compound & space group & system & measured & method & remark & result \\
\hline
Mg$_3$Hg$_5$S$_8$ & No. 160 & - & - & HSE & - & unit cell dimension a 4.130 Å; unit-cell parameter c 80.40 Å; calculated density 5.590 g/cm3; ⟨d$_{NN}$⟩ 2.502 Å; shortest Hg nearest-neighbour distance 2.549 Å; longest center-to-vertex distance in the Hg coordination polyhedron 2.565 Å \\
InGa2Sc3N6 & Amm2 & -1% biaxial strain in the (001) plane & - & r²SCAN & - & unit cell dimension a 4.521 Å; unit cell dimension b 3.557 Å; unit-cell parameter c 19.04 Å; calculated density 5.133 g/cm3; ⟨d$_{NN}$⟩ 2.054 Å; shortest N nearest-neighbour distance 1.981 Å \\
Hg2Be3Se3Te2 & Cm & +1% uniaxial strain along [010] & - & HSE & - & unit cell dimension a 13.38 Å; unit cell dimension b 4.036 Å; unit-cell parameter c 9.958 Å; calculated density 6.475 g/cm3; ⟨d$_{NN}$⟩ 2.370 Å; shortest Be nearest-neighbour distance 2.206 Å \\
silicon monotelluride & No. 5 & uniaxial [100] strain of -0.5% & - & HSE06+D3 & - & unit cell dimension a 8.697 Å; unit cell dimension b 4.072 Å; unit-cell parameter c 7.436 Å; calculated density 4.164 g/cm3; ⟨d$_{NN}$⟩ 2.449 Å; shortest Te nearest-neighbour distance 2.522 Å \\
Pd$_2$Ni & No. 139 & FM & - & GGA-PBEsol & - & unit cell dimension a 2.704 Å; unit-cell parameter c 10.90 Å; calculated density 11.32 g/cm3; ⟨d$_{NN}$⟩ 2.571 Å \\
Cs$_4$K$_2$SbP & No. 187 & uniaxial [0001] strain of +2% & - & HSE & - & unit cell dimension a 6.050 Å; unit-cell parameter c 11.99 Å; calculated density 3.331 g/cm3; ⟨d$_{NN}$⟩ 3.678 Å; shortest Cs nearest-neighbour distance 3.786 Å; longest center-to-vertex distance in the Cs coordination polyhedron 4.117 Å \\
In$_7$GaP$_5$As$_3$ & No. 156 & - & - & r²SCAN & - & unit cell dimension a 4.180 Å; unit-cell parameter c 27.52 Å; calculated density 4.997 g/cm3; ⟨d$_{NN}$⟩ 2.540 Å \\
RhAl$_2$Cu$_2$ & No. 83 & (001) plane strained biaxially by -1% & - & GGA-PBEsol & - & unit cell dimension a 6.155 Å; unit-cell parameter c 3.408 Å; calculated density 7.303 g/cm3; ⟨d$_{NN}$⟩ 2.551 Å; shortest Cu nearest-neighbour distance 2.533 Å; longest center-to-vertex distance in the Cu coordination polyhedron 2.812 Å \\
Sn$_4$GeTe$_5$ & No. 139 & uniaxial [001] strain of +1.5% & - & r²SCAN & - & unit cell dimension a 4.457 Å; unit-cell parameter c 31.95 Å; calculated density 6.204 g/cm3; ⟨d$_{NN}$⟩ 3.115 Å; shortest Te nearest-neighbour distance 3.059 Å; longest center-to-vertex distance in the Te coordination polyhedron 3.332 Å \\
Ni2In-type strontium fluoride & - & pressurized to 3 GPa & SrF2 (fluorite, Fm-3m) at ambient pressure: density 4.24 g/cm³ & HSE & - & unit cell dimension a 4.107 Å; unit-cell parameter c 5.639 Å; calculated density 5.064 g/cm3; ⟨d$_{NN}$⟩ 2.500 Å; shortest Sr nearest-neighbour distance 2.371 Å; longest center-to-vertex distance in the Sr coordination polyhedron 2.371 Å \\
Cr$_3$Au$_5$ & No. 65 & (001) plane strained biaxially by -1.5% & - & GGA-PBEsol & not the ground state & unit cell dimension a 7.111 Å; unit cell dimension b 8.317 Å; unit-cell parameter c 4.362 Å; calculated density 14.68 g/cm3; ⟨d$_{NN}$⟩ 2.716 Å; shortest Cr nearest-neighbour distance 2.677 Å \\
In$_3$Al$_2$P$_3$Sb$_2$ & No. 44 & uniaxial [100] strain of -0.5% & - & r²SCAN & - & unit cell dimension a 4.222 Å; unit cell dimension b 4.244 Å; unit-cell parameter c 29.98 Å; calculated density 4.543 g/cm3; ⟨d$_{NN}$⟩ 2.549 Å; shortest Al nearest-neighbour distance 2.432 Å \\
CsPrCdSe3 & Cmcm & -2% biaxial strain in the (001) plane & CsPrCdSe3 (Cmcm): a = 4.356, b = 15.747, c = 11.348 Å (153 K, diffraction, on the paper's own axes); unstrained CsPrCdSe3 (orthorhombic, Cmcm): density 5.318 g/cm³ (153 K, calculated from X-ray cell) & GGA-PBEsol & - & unit cell dimension a 4.249 Å; unit cell dimension b 15.46 Å; unit-cell parameter c 11.28 Å; calculated density 5.587 g/cm3; ⟨d$_{NN}$⟩ 2.813 Å; shortest Se nearest-neighbour distance 2.592 Å \\
Pt$_5$S$_8$Se$_2$ & No. 164 & uniaxial [1-100] strain of +1% & - & HSE06+D3 & - & unit cell dimension a 3.588 Å; unit-cell parameter c 25.88 Å; calculated density 8.048 g/cm3; ⟨d$_{NN}$⟩ 2.396 Å; shortest Pt nearest-neighbour distance 2.378 Å; longest center-to-vertex distance in the Pt coordination polyhedron 2.474 Å \\
TiPtSe2Te2 & P3m1 & - & - & r2SCAN+D3(BJ) & - & unit cell dimension a 3.780 Å; unit-cell parameter c 11.92 Å; calculated density 7.386 g/cm3; ⟨d$_{NN}$⟩ 2.608 Å; shortest Ti nearest-neighbour distance 2.562 Å; longest center-to-vertex distance in the Ti coordination polyhedron 2.803 Å \\
C$_{14}$H$_{22}$CuN$_4$ & No. 2 & - & a = 7.916, b = 8.889, c = 10.77 Å (single crystal, 173 K, single-crystal diffraction, on the paper's own axes) & r2SCAN+D3(BJ) & doubtful: two programs disagree under rVV10 & unit cell dimension a 7.342 Å \\
Ag$_3$BiSe$_4$ & No. 121 & - & - & r²SCAN & - & unit cell dimension a 6.105 Å; unit-cell parameter c 12.14 Å; calculated density 6.230 g/cm3; ⟨d$_{NN}$⟩ 2.625 Å \\
Ag2VPO6 & C2/m & +2% biaxial strain in the (100) plane & Ag2VPO6 (C2/m): a = 12.431, b = 6.298, c = 6.3 Å (single crystal, single-crystal X-ray diffraction, on the paper's own axes) & HSE & - & unit cell dimension a 12.46 Å; unit cell dimension b 6.382 Å; unit-cell parameter c 6.521 Å; calculated density 5.046 g/cm3; ⟨d$_{NN}$⟩ 1.711 Å; shortest V nearest-neighbour distance 1.606 Å \\
C$_4$H$_{12}$I$_4$N$_2$ & No. 2 & - & a = 6.515, b = 7.495, c = 8.13 Å (single crystal, 295 K, single-crystal X-ray diffraction, on the paper's own axes) & HSE & - & unit cell dimension a 6.507 Å; unit cell dimension b 7.690 Å; unit-cell parameter c 8.554 Å; calculated density 2.783 g/cm3; ⟨d$_{NN}$⟩ 1.362 Å; shortest C nearest-neighbour distance 1.089 Å \\
WMo$_3$Se$_3$Te$_5$ & No. 156 & - & - & rev-vdW-DF2 & - & unit cell dimension a 3.448 Å; unit-cell parameter c 27.38 Å; calculated density 7.935 g/cm3; ⟨d$_{NN}$⟩ 2.643 Å; shortest W nearest-neighbour distance 2.723 Å; longest center-to-vertex distance in the W coordination polyhedron 2.724 Å \\
InAl6P7 & R3m & - & - & r²SCAN & - & unit cell dimension a 3.910 Å; unit-cell parameter c 67.16 Å; calculated density 2.764 g/cm3; ⟨d$_{NN}$⟩ 2.376 Å \\
Zr$_3$TaMn$_8$ & No. 160 & spin-unpolarized & - & GGA-PBEsol & - & unit cell dimension a 4.851 Å; unit-cell parameter c 23.78 Å; calculated density 9.190 g/cm3; ⟨d$_{NN}$⟩ 2.547 Å \\
Fe$_4$Co$_2$PtNi$_3$ & No. 38 & pressurized to 6 GPa & - & r²SCAN & - & unit cell dimension a 3.489 Å; unit cell dimension b 3.633 Å; unit-cell parameter c 17.90 Å; calculated density 10.43 g/cm3; ⟨d$_{NN}$⟩ 2.474 Å; shortest Ni nearest-neighbour distance 2.441 Å \\
AgIn$_3$Sb$_3$ & No. 107 & pressurized to 1.5 GPa & - & GGA-PBEsol & - & unit cell dimension a 3.229 Å; unit-cell parameter c 32.15 Å; calculated density 8.103 g/cm3; ⟨d$_{NN}$⟩ 3.113 Å; shortest Ag nearest-neighbour distance 2.948 Å; longest center-to-vertex distance in the Ag coordination polyhedron 3.229 Å \\